Computed values

tetragonal Pb5STe4 (I4/mmm) (+1.5% uniaxial strain along [100]) was studied in GFN1-xTB (tight binding), where its cell volume per atom equals 28.7 Å³/atom.

Experiment gives PbS (Fm-3m) a volume of 26.06 Å³/atom (250 K, diffraction). Within PET-OMat-S (machine-learned potential), hexagonal PbS (lead(II) sulfide) (P6_3/mmc) is found to have a cell volume per atom of 33.0 Å³/atom.

monoclinic Sn2C3Si3 (Cm) was studied in DFT (PBEsol), where its cell volume per atom equals 15.2 Å³/atom.

trigonal HgZnS2 (P3m1) (+1.6% biaxial strain in the (0001) plane) was studied in PET-OMAD-S+D3(BJ) (machine-learned potential), where its cell volume per atom equals 21.8 Å³/atom.

trigonal MgZn4O5 (P3m1) (P3m1 order with 10% unlike pairs) was studied in rigid-ion Morse (force field), where its cell volume per atom equals 11.7 Å³/atom.

In experiments on unstrained K2AgF4 (Cmce), the volume is 17.95 Å³/atom (200 K, diffraction). tetragonal K2AgF4 (potassium tetrafluoroargentate(II)) (I4/mmm) (+0.75% biaxial strain in the (110) plane) was studied in PET-MAD-S 1.6 (machine-learned potential), where its cell volume per atom equals 17.6 Å³/atom.

Within DFT (PBEsol), cubic MoHg6 (Fm-3m) is found to have a cell volume per atom of 21.7 Å³/atom.

In3Ga3WO12 (R3) was studied in optB86b-vdW, where its cell volume per atom equals 11.5 Å³/atom.

Within DFT-LDA, MoC (P63/mmc) is found to have a cell volume per atom of 10.1 Å³/atom.

Within DFT (PBE), orthorhombic SrMn5As3 (Cmcm) is found to have a cell volume per atom of 16.1 Å³/atom.

Mg3ZnO4 (C2/m) (+1% biaxial strain in the (001) plane) was studied in rigid-ion Morse (force field), where its cell volume per atom equals 9.5 Å³/atom.

Measurements on unstrained InSb (F-43m) find a volume of 33.98 Å³/atom (diffraction). wurtzite InSb (P63mc) (-0.5% biaxial strain in the (11-20) plane) was studied in MACE-MPA-0 (machine-learned potential), where its cell volume per atom equals 35.9 Å³/atom.

Within DFT (PBEsol), GaAlP2 (P3m1) is found to have a cell volume per atom of 20.3 Å³/atom.

orthorhombic Ga3PAsSb (Imm2) (-0.5% biaxial strain in the (001) plane) was studied in DFT (PBEsol), where its cell volume per atom equals 23.5 Å³/atom.

Al2PBi (P3m1) (+2.4% biaxial strain in the (11-20) plane) was studied in DFT (PBEsol), where its cell volume per atom equals 26.5 Å³/atom.

Measurements on Cu (Fm-3m) find a volume of 11.81 Å³/atom (diffraction). Within DFT (PBEsol), fcc copper is found to have a cell volume per atom of 11.2 Å³/atom.

IrPdGeSi (Pm) was studied in DFT-LDA, where its cell volume per atom equals 14.7 Å³/atom.

Within PBE+D3(BJ), In8Se5S3 (P3m1) is found to have a cell volume per atom of 28.1 Å³/atom.

monoclinic Cu3GeO4 (Cm) (at 3 GPa) was studied in rev-vdW-DF2, where its cell volume per atom equals 10.6 Å³/atom.

When Ta2Ni (I4/mcm) is measured, the volume is 15.55 Å³/atom (diffraction). CuAl2-type Ta2Ni (I4/mcm) was studied in r2SCAN meta-GGA, where its cell volume per atom equals 15.5 Å³/atom.

orthorhombic CdHg2Zn2Te5 (Imm2) (+0.75% uniaxial strain along [100]) was studied in r2SCAN meta-GGA, where its cell volume per atom equals 32.7 Å³/atom.

Within DFT-LDA, Li2LuCl5 (I4/m) is found to have a cell volume per atom of 21.3 Å³/atom.

Experimentally, Cr3S4 (C2/m) has a volume of 15.71 Å³/atom (diffraction). Within MACE-MPA-0 (machine-learned potential), brezinaite (Cr3S4) (remark: not the ground state) is found to have a cell volume per atom of 17.1 Å³/atom.

Ti3Ir3GeSi2 (P-62m) was studied in DFT (PBE), where its cell volume per atom equals 15.0 Å³/atom.